First-principles data

crystal; symmetry; case; theory; result; experimental value
ruthenium palladium cobalt germanide RuPdCo2Ge4; Pm, No. 6; -; PET-OMat-S (machine-learned potential); "Hill shear modulus 61.99 GPa; isotropic Young's modulus in the Voigt–Reuss–Hill (VRH) scheme 163.2 GPa; isotropic Poisson ratio (VRH) 0.317; polycrystalline longitudinal sound velocity 5.138 km s⁻¹; isotropic aggregate VS 2.662 km s⁻¹; elastic Debye temperature θD 362.9 K"; -
Hf3 S2 Se8 Ta2; Cm, No. 8; (010)-plane biaxial strain: +2%, cell clamped out of plane; PBE+D3(BJ); "mean nearest-neighbour (NN) spacing 2.587 angstrom; min. Hf–1NN distance 2.517 angstrom; largest Hf–ligand distance in the first coordination shell 2.738 angstrom"; -
L10 PdHg; -; (001)-plane biaxial strain: +4.5%; PBE; frequency of the lowest Γ-point optical mode (negative values denote imaginary frequencies) 124.3 1/cm; -
omega-zirconium; P6/mmm, No. 191; -; RPBE; "DOS within ~0.2 eV of EF 0.956 states/eV per atom; average vF 3.180 10⁵ m/s"; -
RuNi4Si10; R-3m; -; SevenNet-0 (machine-learned potential); "Hill shear modulus 17.62 GPa; isotropic Young's modulus in the Voigt–Reuss–Hill (VRH) scheme 50.87 GPa; elastic stiffness coefficient c11 173.6 GPa; elastic stiffness coefficient c12 137.7 GPa; elastic stiffness coefficient c13 135.3 GPa; elastic stiffness coefficient c33 195.5 GPa"; -
strontium niobium bismuth sulfide SrNbBiS6; P312, No. 149; -; LDA; computed band gap 0.00 eV; -
hcp osmium; -; under 2.5 GPa; LAK; atomic volume 14.2 A^3/atom; Os (P63/mmc) at ambient pressure: volume 13.98 Å³/atom (diffraction)
AuTe2I; Pmma; -; PBE+D3; atomic volume 31.2 A^3/atom; volume 30.24 Å³/atom (diffraction)